Calculated properties

Experimentally, InSb2Se4Br (C2/m) has a band gap of 1.35 eV (UV-vis diffuse reflectance). When InSb₂Se₄Br in C2/m is calculated with GGA-PBE, the computed least direct gap is 1.16 eV.
When CsYHgSe3 (Cmcm) is measured, the band gap is 2.54 eV (orthorhombic, single crystal, (001) face, measured on (001) crystal face). We ran PBE0 on CsYHgSe₃ in Cmcm and found that its computed least direct gap is 2.98 eV.
Measurements on MgTa2O6 (P42/mnm) find a band gap of 4.28 eV (absorption edge in optical transmission). When trirutile-type MgTa₂O₆ is calculated with HSE, the computed least direct gap is 4.49 eV.
As measured, KBr (Fm-3m) has a band gap of 7.3 eV (300 K). When rock-salt KBr in Fm3̄m (on the r2SCAN+rVV10 structure) is calculated with CAM-B3LYP, the computed least direct gap is 8.47 eV.
Measurements on PbCuAsS3 (Pmn21) find a band gap of 1.33 eV (295 K). When PbCuAsS3 in Pmn21 is calculated with GGA-PBEsol, the computed least direct gap is 0.73 eV.
In experiments on K3SmGa3B12S12I (P6322), the optical gap is 2.35 eV (diffuse reflectance). When K₃SmGa₃B₁₂S₁₂I in P6₃22 is calculated with BEEF-vdW (remark: 4f levels left out), the computed least direct gap is 2.53 eV.
Experimentally, CuBr (F-43m) has a band gap of 3.05 eV (zinc blende, 298 K). When gamma-CuBr in F-43m is calculated with HSEsol, the computed least direct gap is 2.08 eV.
Measurements on PrScO3 (Pnma) find a band gap of 4.74 eV. We ran DD-RSH-CAM on perovskite PrScO₃ (on the r2SCAN structure) (remark: 4f levels left out) and found that its computed least direct gap is 7.38 eV.
When pyrite-type OsS₂ is calculated with HSE, the computed least direct gap is 1.44 eV.
When corundum-type Mg₄Ta₂O₉ (on the r2SCAN structure) is calculated with an optimally tuned hybrid with spin-orbit coupling, the computed least direct gap is 7.09 eV.
In the lab, RbI (Fm-3m) shows a band gap of 6.24 eV (from Wannier series limit, n=1 and 2 lines, optical exciton series). We ran RPBE on rock-salt RbI in Fm-3m and found that its computed least direct gap is 3.86 eV.
Experiment gives Na2In2GeSe6 (Cc) a band gap of 2.47 eV (monoclinic). When Na2In2GeSe6 in Cc is calculated with revTPSS, the computed least direct gap is 1.66 eV.
As measured, CuGaSe2 (I-42d) has a band gap of 1.7 eV (chalcopyrite, 298 K). We ran DD-r2SCANH with spin-orbit coupling on chalcopyrite CuGaSe₂ (on the r2SCAN structure) and found that its computed least direct gap is 1.20 eV.
When scheelite-type PbMoO₄ (on the r2SCAN structure) is calculated with HISS, the computed least direct gap is 4.35 eV.
When Bi₂CdS₄ in C2/m is calculated with GGA-PBE, the computed least direct gap is 1.55 eV.
When half-Heusler TiCoSb is calculated with PBE0, the computed least direct gap is 3.15 eV.